{"compound": "simple cubic Ge (001)", "system": "16.3 Å film", "method": "RPBE", "computed energy gap [eV]": 0.00}
{"compound": "C2NbTa (11-20)", "space_group": "P-6m2, hexagonal", "system": "9.1 Å film", "method": "GGA-PBEsol", "mean distance to the closest neighbouring atom [Å]": 2.151, "geometric slab thickness excluding atomic radii [Å]": 7.459, "shortest interatomic distance [Å]": 2.023}
{"compound": "HfO4Zr", "space_group": "P21, monoclinic", "method": "MACE-MPA-0 (machine-learned potential)", "volume [Å³/atom]": 12.0}
{"compound": "AsIn2Sb (11-20)", "space_group": "R3m, rhombohedral", "system": "11.2 Å film", "method": "r²SCAN", "computed energy gap [eV]": 0.88, "measured": "InAs0.50Sb0.50 (alloy, zinc blende, F-43m): band gap = 0.11 eV (film, 5 K, magneto-infrared transmission)"}
{"compound": "TaNbN2", "space_group": "Imm2", "system": "(100) surface, 8.7 Å film", "method": "LDA", "WF [eV]": 4.79}
{"compound": "Bi2O2S (101)", "space_group": "I4/mmm, tetragonal", "system": "3.7 Å film", "method": "HSE06@PBE", "computed smallest direct gap [eV]": 3.048}
{"compound": "AlAs2Ga2Sb", "space_group": "I-4m2, tetragonal", "method": "GGA-PBE", "elastic stiffness coefficient c33 [GPa]": 89.02, "elastic stiffness coefficient c44 [GPa]": 43.68}
{"compound": "TaWS4", "space_group": "Cm", "method": "PBE+D3(BJ)", "cell parameter a [Å]": 11.97, "lattice constant b [Å]": 3.233, "c-axis length [Å]": 5.615, "density ρ [g/cm^3]": 7.628, "mean distance to the closest neighbouring atom [Å]": 2.423, "lattice angle β of the conventional cell [deg]": 99.04}
{"compound": "γ-AlTi", "method": "MACE-MPA-0 (machine-learned potential)", "volume [Å³/atom]": 16.1}
{"compound": "GeNiPdSi (110)", "space_group": "Pmm2, orthorhombic", "system": "9.4 Å film", "method": "GGA-PBE", "WF [eV]": 4.66}
{"compound": "CdGeO6SiZn", "space_group": "R3, rhombohedral", "method": "SevenNet-0 (machine-learned potential)", "volume [Å³/atom]": 10.6}
{"compound": "CdHgS5Zn3", "space_group": "R3m, rhombohedral", "method": "Stillinger-Weber (force field)", "shear modulus (VRH average) [GPa]": 31.39, "E_Hill [GPa]": 83.68, "elastic stiffness coefficient c11 [GPa]": 134.3, "elastic stiffness coefficient c12 [GPa]": 61.38, "elastic stiffness coefficient c13 [GPa]": 57.89, "elastic stiffness coefficient c33 [GPa]": 129.4}
{"compound": "PtNi2", "space_group": "P21/m", "system": "(010) surface, 5.3 Å film", "method": "GGA-PBEsol", "WF [eV]": 4.55}
{"compound": "HfO8Ti2Zr", "space_group": "Imm2, orthorhombic", "method": "HSE03", "computed energy gap [eV]": 3.62}
{"compound": "zinc-blende AlN (110)", "system": "18.6 Å film", "method": "r²SCAN+rVV10", "conduction band minimum below the vacuum level [eV]": 2.58, "measured": "AlN (wurtzite, P63mc): electron affinity = 1.9 eV (298 K)"}
{"compound": "GeO8SiSn2", "space_group": "P2/m, monoclinic", "method": "optB88-vdW", "remark": "doubtful: it includes the strain energy of another functional's geometry", "energy of mixing ΔE_mix (reference states: Ge3SiO8 and Sn3SiO8, both in space group P2/m) [meV atom⁻¹]": 28.25}